Simulation summary

At the MACE-MPA-0 (machine-learned potential) level, intermetallic Ru3Zn (space group Imm2, orthorhombic) shows a volume per atom of 14.0 Å^3/atom.
According to B1WC, Ba2Sr2Se3Te (space group I4/mmm) (at 6 GPa) has a calculated smallest direct gap of 2.330 eV.
According to DFT-PBEsol, AlSnO3 (space group P-31m) has a ΔH_f of -2.27 eV atom⁻¹.
According to DFT-PBEsol, Pb3Sn2CdTe6 (space group C2/m) (at 1.5 GPa) has a calculated band gap of 0.00 eV.
At the DFT-PBEsol level, the titanium tantalum chromium nitride TiTaCr2N4 (space group Pmm2, orthorhombic) (at 4.5 GPa) shows a volume per atom of 9.0 Å^3/atom.
According to DFT-HSE06, lithium metavanadate (space group R-3, rhombohedral) has a calculated smallest direct gap of 4.191 eV and a median optical excitation energy of 7.870 eV. When LiVO3 (C2/c) is measured, the band gap is 3.1 eV (powder, 295 K, diffuse reflectance).
According to PET-OMat-S (machine-learned potential), intermetallic MnWCo3 (space group Cc, monoclinic) has a B_0 of 186 GPa.
According to MACE-MPA-0 (machine-learned potential), Al3O14Si2TaZn3 (space group P321, trigonal) (remark: without LO-TO splitting) has a highest-frequency Γ mode without LO–TO splitting of 968 cm-1.
At the DFT-r2SCAN level, trimanganese silicide (space group Pm-3m, cubic) shows a ΔH_f of -0.15 eV atom⁻¹. As measured, Mn3Si (cubic, Fm-3m) has a formation enthalpy of -110.5 kJ/mol (298 K).
At the DFT-PBEsol level, CaB2S4 (space group I4/m) shows a directionally averaged hole effective mass (harmonic mean) of 0.953 m_e.
According to DFT-r2SCAN, intermetallic Co2Pd3 (space group C2/m, monoclinic) has a mean density of states in a window of roughly ±0.2 eV centred on E_F of 0.775 states/eV per atom, a spin polarisation of the electronic states near the Fermi level of -71.54 % and a largest on-site spin moment of 2.160 μB.
At the PET-OMat-S (machine-learned potential) level, the rubidium cerium sulfide RbCeS2 (space group R-3m, rhombohedral) (+4.5% shear strain between [11-20] and [0001]) shows a total energy per atom referenced to zero strain of 3.590 meV atom⁻¹ and a shear stress τ of 0.859 GPa.
At the HISS level, intermetallic Sc3Pd2Cu (space group P-3m1, trigonal) shows a calculated band gap of 0.00 eV.
According to r2SCAN+rVV10, intermetallic Cr2NiPt5 (space group I4/mmm, tetragonal) has a ΔH_f of -0.30 eV atom⁻¹.
According to DFT-PBEsol, Cu2GeSTe2 (space group Imm2, orthorhombic) has a volume per atom of 23.2 Å^3/atom.
At the DFT-PBEsol level, the barium thallium niobium oxide Ba2TlNbO6 (space group R-3, rhombohedral) shows a static dielectric constant ε_0 of 43.4.
According to GAM, Ta2WS4Te2 (space group P3m1) has a mean density of states in a window of roughly ±0.2 eV centred on E_F of 0.753 states/eV per atom.
According to MACE-MPA-0 (machine-learned potential), lanthanum yttrium oxide (space group Imma, orthorhombic) has a B_0 of 120 GPa.
According to DFT-r2SCAN, Cr3Pb3STe5 (space group Cm, monoclinic) has a ΔH_f of -0.38 eV atom⁻¹.
According to DFT-PBEsol, the hafnium platinum nickel germanide Hf3Pt2NiGe3 (space group P3m1, trigonal) has a directionally averaged hole effective mass (harmonic mean) of 0.537 m_e, a G_H of 70.08 GPa, a modulus of elasticity (Hill average) of 183.5 GPa, a stiffness matrix element C11 of 257.7 GPa and a stiffness matrix element C12 of 116.1 GPa.
At the LAK level, the hafnium tantalum carbide HfTa2C (space group Cmmm, orthorhombic) (Cmmm order with 67% unlike pairs) shows a calculated band gap of 0.00 eV.
At the rMS-RPBEl level, intermetallic Nb7Ru (space group Im-3m, cubic) shows a ΔH_f of -0.13 eV atom⁻¹.
According to optB88-vdW, ordered HgGe0.5Si0.5P2 (space group I-4, tetragonal) has a volume per atom of 22.6 Å^3/atom.
At the PET-OMat-S (machine-learned potential) level, La4PTe3 (space group R-3m, rhombohedral) shows a wavenumber of the lowest-lying optical phonon at the Brillouin zone centre (negative if imaginary) of 54.08 cm-1.
At the rVV10 level, C8O4Te2 (space group Pnnm, orthorhombic) shows a volume per atom of 16.0 Å^3/atom.
According to DFT-PBEsol, Ga2Hf2IrPd2Rh (space group P-4m2, tetragonal) (on the lattice of Hf2IrRhCo2Ga2) has a mean density of states in a window of roughly ±0.2 eV centred on E_F of 0.548 states/eV per atom.
At the optB88-vdW level, intermetallic AuPd3 (space group Cmmm, orthorhombic) (at 6 GPa) shows a mean density of states in a window of roughly ±0.2 eV centred on E_F of 1.475 states/eV per atom and an average electron speed at the Fermi level of 2.668 10⁵ m/s.
At the DFT-r2SCAN level, the potassium sodium yttrium chloride KNa2YCl6 (space group R3, rhombohedral) (+3% biaxial strain in the (0001) plane) shows a total energy per atom referenced to zero strain of 4.600 meV atom⁻¹ and a half-trace of the in-plane stress tensor (compression negative) of 0.959 GPa.
At the rev-vdW-DF2 level, the magnesium cadmium tin oxide Mg2CdSn3O6 (space group Cm, monoclinic) (+4.5% shear strain between [100] and [010]) (remark: doubtful) shows a directionally averaged hole effective mass (harmonic mean) of 0.857 m_e.
At the DFT-PBEsol level, ordered Ga0.875Al0.125P0.25Sb0.75 (space group R3m, rhombohedral) shows a volume per atom of 26.5 Å^3/atom.
According to DFT-PBEsol, NbCo2Cu3Al2 (space group P3m1) has a mean density of states in a window of roughly ±0.2 eV centred on E_F of 0.703 states/eV per atom.
At the DFT-r2SCAN level, the rhodium zinc antimonide Rh3Zn2Sb (space group P-3m1, trigonal) (-2.4% uniaxial strain along [11-20], other dimensions held) (remark: doubtful) shows a total energy per atom referenced to zero strain of 7.997 meV atom⁻¹.